How well do first-principles methods describe Sm4Si2O7S3 (I41/amd)?

### Volume
| source | value | notes |
|---|---|---|
| experiment | 15.25 Å³/atom | diffraction |
| HSE | 15.25 Å³/atom | calculated |
| r²SCAN | 15.29 Å³/atom | calculated |

### Density
| source | value | notes |
|---|---|---|
| experiment | 5.891 g/cm³ | single crystal, calculated from the X-ray cell |
| experiment | 5.89 g/cm³ | single crystal, calculated from the X-ray cell |
| HSE | 5.89 g/cm³ | calculated |